Computed values

We ran PET-OMat-S (machine-learned potential) on B1 ScS (+3.6% uniaxial strain along [110], other dimensions held) (remark: without LO-TO splitting) and found that its highest optical phonon frequency at Γ is 307 cm^-1. We ran hybrid DFT (HSE06) on YCu₃As₂ (P3̄m1) (remark: without LO-TO splitting) and found that its highest optical phonon frequency at Γ is 202 cm^-1. When WC-type NbN is calculated with DFT (LDA) (remark: without LO-TO splitting), the highest optical phonon frequency at Γ is 554 cm^-1. When CuCNS (P63mc) (+0.5% biaxial strain in the (10-10) plane) is calculated with DFT (PBEsol) (remark: without LO-TO splitting), the highest optical phonon frequency at Γ is 2161 cm^-1. When unstrained CuCNS (3-layer polytype, R3m) is measured, the highest zone-centre phonon is 2173 cm⁻¹ (powder, Raman). When Pb2SnBr6 (R-3m) (at 4 GPa) is calculated with DFT (LDA) (remark: without LO-TO splitting), the highest optical phonon frequency at Γ is 186 cm^-1. We ran MACE-MPA-0 (machine-learned potential) on Cs₄IrO₄ (C2/m) (remark: without LO-TO splitting) and found that its highest optical phonon frequency at Γ is 635 cm^-1. When ZnBr₃ (C2) (on the lattice of CdBr3) is calculated with DFT (r2SCAN) (remark: doubtful: it relaxed to a cell whose proportions differ from the given one's by over 8%; without LO-TO splitting), the highest optical phonon frequency at Γ is 216 cm^-1. We ran DFT (PBEsol) on Fe2C (I4/mcm) (remark: without LO-TO splitting) and found that its highest optical phonon frequency at Γ is 473 cm^-1. We ran DFT (PBEsol) on MgRhZn (Amm2) (remark: without LO-TO splitting) and found that its highest optical phonon frequency at Γ is 332 cm^-1. We ran SG4 on HfW (P4/nmm) (remark: without LO-TO splitting) and found that its highest optical phonon frequency at Γ is 185 cm^-1. When ordered Zn₀.₄Hg₀.₆Te (I4̄m2) is calculated with DFT (PBEsol) (remark: without LO-TO splitting), the highest optical phonon frequency at Γ is 179 cm^-1. We ran DFT (PBEsol) on In₃Al₂AsSb₄ (R3m) (at 4.5 GPa) (remark: without LO-TO splitting) and found that its highest optical phonon frequency at Γ is 373 cm^-1. When Zr4PdAg (I422) is calculated with PET-OMAD-S (machine-learned potential) (remark: without LO-TO splitting), the highest optical phonon frequency at Γ is 257 cm^-1. We ran DFT (PBEsol) on BaSr₂CaTe₄ (P2/m) (+1% biaxial strain in the (100) plane) (remark: without LO-TO splitting) and found that its highest optical phonon frequency at Γ is 165 cm^-1. When H₅NCl₂ (Imm2) (at 8 GPa) is calculated with HSE06+D3 (remark: without LO-TO splitting), the highest optical phonon frequency at Γ is 3326 cm^-1. When ordered W₀.₃₇₅Mo₀.₆₂₅ (P4̄m2) is calculated with PET-OMAD-S (machine-learned potential) (remark: without LO-TO splitting), the highest optical phonon frequency at Γ is 249 cm^-1.